compound & symmetry & experiment & theory & result \\
\hline
NaNbN$_{2}$ & I4$_{1}$/amd & - & HSE06 & calculated band-gap energy 0.44 eV \\
Co2ZnGe & Fm-3m & - & PBE & net spin moment 0.00 μB/atom \\
thiocyanogen (C$_{2}$N$_{2}$S$_{2}$) & C2 & - & r2SCAN+D4 & E$_{form}$ 0.55 eV/atom \\
Sr2Pb & Fm-3m & - & r2SCAN+rVV10 & E$_{form}$ -0.68 eV/atom \\
MnSnF$_{6}$ & R$\bar{3}$ & - & r2SCAN+U+rVV10 & net spin moment 0.00 μB/atom \\
Ni$_{6}$ZnSn & Fm$\bar{3}$m & - & r²SCAN & B$_{0}$ 187 GPa \\
Cs(BF$_{4}$)F$_{2}$ & I$\bar{4}$m2 & - & r²SCAN & E$_{form}$ -2.28 eV/atom \\
potassium sulfate (K$_{2}$SO$_{4}$) & Pnma & density 2.66 g/cm³ (arcanite, 298 K) & r²SCAN & theoretical density 2.69 g/cc; ΔE vs. competing phases -201 meV atom⁻¹; cohesive energy 4.34 eV/atom \\
ZnIBr & Pna21 & - & HSEsol & mean atomic volume 34.2 A^3/atom \\
CsNiCl3 & P63/mmc & ordered moment 0.9 μB (for Ni, neutron diffraction) & PBE & largest local moment 1.47 μ_B; net magnetization 0.00 T; lowest energy among non-FM spin configurations, referenced to FM -2 meV per magnetic atom \\
TlI$_{7}$ & P2$_{1}$2$_{1}$2 & - & r2SCAN+rVV10 & net spin moment 0.00 μB/atom \\
SrEuGa4H4 & P-3m1 & - & r²SCAN & B$_{0}$ 52 GPa \\